Benchmark for C20H14N4O4 (P-1)

Volume. Calculations give 9.79 Å³/atom with r2SCAN+rVV10. Experiment gives 10.17 Å³/atom (173 K, diffraction).